We ran PBEsol on ThO2 in Fm-3m ((001) biaxial strain, ε = +1%) and found that its theoretical E_gap is 4.4 eV. As measured, unstrained ThO2 (fluorite (cubic), Fm-3m) has a band gap of 5.4 eV (single crystal, spectroscopic ellipsometry).
When a 2D sheet of Bi2S3 is calculated with r2SCAN+D3(BJ), the theoretical E_gap is 1.9 eV.
We ran GW (G0W0@PBE) on In4S5Se in C2 (remark: doubtful: the step to a band edge, which was taken from another method's bands, may not hold here) and found that its theoretical E_gap is 0.4 eV.
We ran revPBE+D3(BJ) on rocksalt AgBr in Fm-3m and found that its theoretical E_gap is 1.0 eV. In the lab, it shows a band gap of 2.7 eV (rock-salt).
We ran PW91 on Ti2ZrMoSi4 in Pm (-3% uniaxial strain along [001]) and found that its theoretical E_gap is 0.0 eV.
We ran PBEsol on Lu4PdGe8 in Pmm2 and found that its theoretical E_gap is 0.0 eV.
We ran GW (G0W0@PBE) on layered hexagonal AlN in P63/mmc ((10-10) biaxial strain, ε = +1.5%) and found that its theoretical E_gap is 4.5 eV. Experiment gives unstrained AlN (wurtzite, P63mc) a band gap of 6.1 eV (0 K).
We ran PBE0@PBE on Ag2TaNbO6 in R3 and found that its theoretical E_gap is 4.7 eV.
We ran r2SCAN on Cd2ZnSe3 in P3m1 and found that its theoretical E_gap is 1.2 eV. Measurements on Cd2ZnSe3 (alloy, P63mc) find a band gap of 1.99 eV (295 K, photoluminescence).
When Sr2HfSnO6 in P4/mmm (under 4 GPa pressure) is calculated with r2SCAN, the theoretical E_gap is 3.8 eV.
When cubic CsO4Cl in F-43m (+2.4% biaxial strain in the (001) plane) is calculated with LDA, the theoretical E_gap is 5.5 eV.
When a 2D sheet of SnPbSSe (+1.5% in-plane biaxial strain) is calculated with HSE06@PBE, the theoretical E_gap is 1.8 eV.
When a 2D sheet of WReS4 is calculated with WC, the theoretical E_gap is 0.0 eV.
When CaSnO3 in R3m is calculated with HSE06@PBE, the theoretical E_gap is 3.6 eV. In experiments on CaSnO3 (Pnma), the optical gap is 4.44 eV (at an unstated temperature).
When CsGeCl3 in R3m is calculated with r2SCAN+rVV10, the theoretical E_gap is 2.0 eV.
When AlSb is calculated with HSE06@PBE, the theoretical E_gap is 1.8 eV. Measurements on it find a band gap of 1.65 eV (zincblende).
When GeSiO4 in I-4 (+0.75% biaxial strain in the (001) plane) is calculated with r2SCAN, the theoretical E_gap is 5.4 eV.
When Pb2ZrSnO6 in Pmm2 (under uniaxial strain of +1.5% in the [100] direction, other dimensions fixed) is calculated with HSE06@PBE (remark: doubtful: the k-points may have missed a band edge, or a crossing of bands), the theoretical E_gap is 3.9 eV.
When K2TaNbO6 in Fm-3m is calculated with GW (G0W0@PBE), the theoretical E_gap is 2.7 eV. Experimentally, KTa0.5Nb0.5O3 (alloy) has a band gap of 3.6 eV.
When Cu5CoSn2 in Pmm2 is calculated with PBE, the theoretical E_gap is 0.0 eV.
When alpha-LiAlO2 in R-3m ((11-20) biaxial strain, ε = +0.5%) is calculated with HSE06@PBE, the theoretical E_gap is 8.6 eV.
We ran HSE06@PBE on K4CdP2 in R-3m (under uniaxial strain of +3% in the [0001] direction, other dimensions fixed) and found that its theoretical E_gap is 1.5 eV.
When LaF3 in Pnma (under uniaxial strain of +1% in the [100] direction, other dimensions fixed) is calculated with PBE, the theoretical E_gap is 6.1 eV. Experimentally, unstrained LaF3 (P-3c1) has a band gap of 11.2 eV (at an unstated temperature).
We ran HSE06@PBE on SrCaHf2O6 in I-42m ((001) biaxial strain, ε = -3.6%) and found that its theoretical E_gap is 6.0 eV.